Computed values

When orthorhombic BiMoN3 (Cmcm) is calculated with HSE06 hybrid DFT, the maximum distance from Mo to its first-shell neighbors is 1.949 Å. When Ti3MoNi2 (P4/mmm) is calculated with DFT (PBEsol), the DOS within ~0.4 eV of EF is 1.074 states/eV per atom. We ran PET-MAD-S 1.6 (machine-learned potential) on monoclinic CuZr2 (C2/m) (at 2.5 gigapascals) and found that its lowest optical phonon frequency at Γ (imaginary shown as negative) is 85.84 1/cm. We ran PET-OMat-S (machine-learned potential) on monoclinic Ca4Ni3PtGa2 (Cm) and found that its formation energy from the elements is -0.52 eV per atom. We ran DD-RSH-CAM on YFI2 (P63/mmc) (+3% biaxial strain in the (11-20) plane) and found that its calculated minimum direct band gap is 4.552 eV. When cubic Cr2Co (Fd-3m) (-1.5% isotropic strain within the (111) plane) is calculated with r2SCAN meta-GGA, the strain energy is 7.080 meV/atom and the direction-averaged in-plane stress σip (positive for tension) is -6.726 GPa. When monoclinic Zn4AsPN6 (Cm) (+1% isotropic strain within the (010) plane) is calculated with DFT (PBEsol) (remark: without LO-TO splitting), the highest phonon wavenumber at q = 0 (without LO–TO splitting) is 925 1/cm. We ran r2SCAN meta-GGA on HfSi2GeO8 (Cmmm) and found that its lowest optical phonon frequency at Γ (imaginary shown as negative) is 85.34 1/cm, its Tr(κL)/3 at 300 K is 13.15 W/m-K and its directionally averaged lattice thermal conductivity at 300 K without isotope scattering is 13.30 W/m-K. We ran MACE-MPA-0 (machine-learned potential) on orthorhombic MgRuGa (Cmcm) and found that its GH is 52.41 GPa, its Hill-averaged Young's modulus is 128.2 GPa, its polycrystalline Poisson's ratio ν (Hill average) is 0.223, its longitudinal wave speed cL in a polycrystal is 4.694 km s⁻¹, its speed of sound (shear waves, polycrystal) is 2.804 km s⁻¹ and its Debye temperature from elastic constants is 365.1 K. When cubic Au3SbSe4 (P-43m) is calculated with HSE06 hybrid DFT, the calculated electronic band gap is 0.00 eV. When MgCdS2 (P4/mmm) is calculated with HSEsol, the lowest optical phonon frequency at Γ (imaginary shown as negative) is 82.52 1/cm. When tetragonal In2SnS (I-42d) (+1.5% axial strain in the [110] direction) is calculated with PET-OMat-S (machine-learned potential), the average volume per atom is 32.5 Å^3/atom. We ran rev-vdW-DF2 on ScRhTe (F-43m) (+0.75% biaxial strain in the (001) plane) and found that its strain energy is 1.232 meV/atom and its direction-averaged in-plane stress σip (positive for tension) is 1.249 GPa. We ran r2SCAN-L on purple gold (AuAl2) and found that its average volume per atom is 18.2 Å^3/atom. In the lab, AuAl2 (Fm-3m) shows a volume of 18.00 Å³/atom (diffraction). When monoclinic Cu2ZnGeTeS3 (Cm) is calculated with DFT (PBEsol), the formation energy from the elements is -0.37 eV per atom. We ran DFT (PBEsol) on monoclinic Ag2Tl2S3Se (C2) (remark: without LO-TO splitting) and found that its highest phonon wavenumber at q = 0 (without LO–TO splitting) is 267 1/cm. When ScF3 (Pm-3m) is calculated with DFT (PBEsol), the static dielectric constant ε0 is 8.3. We ran PET-MAD-S 1.6 (machine-learned potential) on CdZn3S4 (P3m1) and found that its Tr(κL)/3 at 300 K is 9.584 W/m-K, its κph(300 K) perpendicular to the c axis is 10.74 W/m-K, its c-axis lattice thermal conductivity at 300 K is 7.272 W/m-K and its directionally averaged lattice thermal conductivity at 300 K without isotope scattering is 10.10 W/m-K. We ran HSE12s on tetragonal YCo2P2 (I4/mmm) and found that its DOS within ~0.2 eV of EF is 0.235 states/eV per atom, its spin polarization around the Fermi energy is -8.77 % and its max. atomic spin moment ms is 1.272 Bohr magnetons. We ran DFT (PBEsol) on tetragonal Ga2AlP3 (I-4m2) (ε_biax = +3% in the (001) plane, all other strains zero) and found that its calculated electronic band gap is 1.38 eV. We ran PET-MAD-S 1.6 (machine-learned potential) on trigonal SrRu2O6 (P-31m) (+0.8% isotropic strain within the (10-10) plane) (remark: without LO-TO splitting) and found that its highest phonon wavenumber at q = 0 (without LO–TO splitting) is 644 1/cm. Experiment gives unstrained SrRu2O6 (layered hexagonal, Ru honeycomb, P-31m) a highest zone-centre phonon of 632.5 cm⁻¹ (powder, 300 K, polarized Raman). When rhombohedral K2AuF (R-3m) is calculated with SevenNet-l3i5 (machine-learned potential) (remark: without LO-TO splitting), the highest phonon wavenumber at q = 0 (without LO–TO splitting) is 144 1/cm. When SrCaPt3Zn (R3m) (at 10 GPa) is calculated with DFT (PBEsol), the lowest optical phonon frequency at Γ (imaginary shown as negative) is 80.13 1/cm. When AgCu3Pt2 (P3m1) is calculated with PET-OMat-S (machine-learned potential) (remark: without LO-TO splitting), the highest phonon wavenumber at q = 0 (without LO–TO splitting) is 247 1/cm.